{"compound": "CaPd6Bi", "space_group": "Cmmm, no. 65", "system": "ordered Cmmm structure", "method": "PBEsol", "density of states within about 0.4 eV of the Fermi level [states/eV per atom]": 0.531, "energy relative to the P4/mmm order [meV/atom]": -8.058}
{"compound": "double perovskite Cs2NaYbCl6", "method": "rSCAN", "remark": "4f levels left out", "calculated smallest direct gap [eV]": 5.997}
{"compound": "Nb3Co2Mo2", "space_group": "R-3m, no. 166", "method": "r2SCAN", "net moment [μB/atom]": 0.56}
{"compound": "Ni3Si4", "space_group": "C2/m, no. 12", "system": "+2.4% equibiaxial strain in (010)", "method": "r2SCAN", "remark": "doubtful", "energy relative to the unstrained cell [meV/atom]": 12.43}
{"compound": "In2Se5", "space_group": "Cc, no. 9", "system": "under uniaxial strain of -3% in the [100] direction, other dimensions fixed", "method": "r²SCAN+D3(BJ)", "mean electron mass [m_e]": 0.33}
{"compound": "ScFe2Ga4", "space_group": "I4/mmm, no. 139", "system": "at p = 8 GPa", "method": "MS0", "density of states within about 0.2 eV of the Fermi level [states/eV per atom]": 0.338, "spin polarisation near the Fermi level [%]": 3.20, "largest spin moment on one atom [μB]": 1.742}
{"compound": "SrSiS3", "space_group": "Pm-3m, no. 221", "method": "TM", "volume [Å³/atom]": 19.8}
{"compound": "GdNiPb2", "space_group": "P4/nmm", "system": "on the lattice of GdNiSb2", "method": "PBEsol", "net moment [μB/atom]": 1.78}
{"compound": "Sb2Si3S9", "space_group": "P6_3/m, no. 176", "system": "+1% equibiaxial strain in (0001)", "method": "PET-MAD-S 1.6+D3(BJ) (machine-learned potential)", "energy relative to the unstrained cell [meV/atom]": 0.867, "mean in-plane stress, positive in tension [GPa]": 0.546}
{"compound": "AlIn2N2P", "space_group": "Imm2", "method": "PBEsol", "shear modulus (Hill average) [GPa]": 51.75, "Young's modulus (Hill average) [GPa]": 135.3, "Poisson's ratio (Hill average)": 0.307, "Vickers hardness (empirical estimate) [GPa]": 7.815, "longitudinal speed of sound in a polycrystal [km/s]": 5.933, "transverse speed of sound in a polycrystal [km/s]": 3.130}
{"compound": "IrIn2BiO8", "space_group": "Cmmm, no. 65", "system": "+1.6% equibiaxial strain in (001)", "method": "BEEF-vdW", "density of states within about 0.4 eV of the Fermi level [states/eV per atom]": 0.208, "spin polarisation near the Fermi level [%]": 19.90, "largest spin moment on one atom [μB]": 1.003}
{"compound": "PbCdSn2S4", "space_group": "P2/m, no. 10", "method": "PET-OMAD-S (machine-learned potential)", "shear modulus (Hill average) [GPa]": 23.01, "Young's modulus (Hill average) [GPa]": 61.36, "Poisson's ratio (Hill average)": 0.333, "longitudinal speed of sound in a polycrystal [km/s]": 3.869, "transverse speed of sound in a polycrystal [km/s]": 1.935, "elastic Debye temperature [K]": 226.8}
{"compound": "V2RhPt", "space_group": "Cmmm, no. 65", "method": "rev-vdW-DF2", "volume [Å³/atom]": 13.7}
{"compound": "FeCo2Ge", "space_group": "P4/mmm", "system": "+1.6% biaxial strain in the (001) plane", "method": "PBEsol", "strain normal to the (001) plane [%]": -2.109}
{"compound": "NaPrRuH6", "space_group": "P4/nmm, no. 129", "method": "PBEsol", "largest spin moment on one atom [μB]": 1.904, "energy relative to the F-43m order [meV/atom]": 12.38}
{"compound": "scheelite LuVO4", "method": "PET-MAD-S 1.6 (machine-learned potential)", "volume [Å³/atom]": 11.3, "experimental value": "LuVO4 (I41/amd): volume 12.80 Å³/atom (298 K, diffraction)"}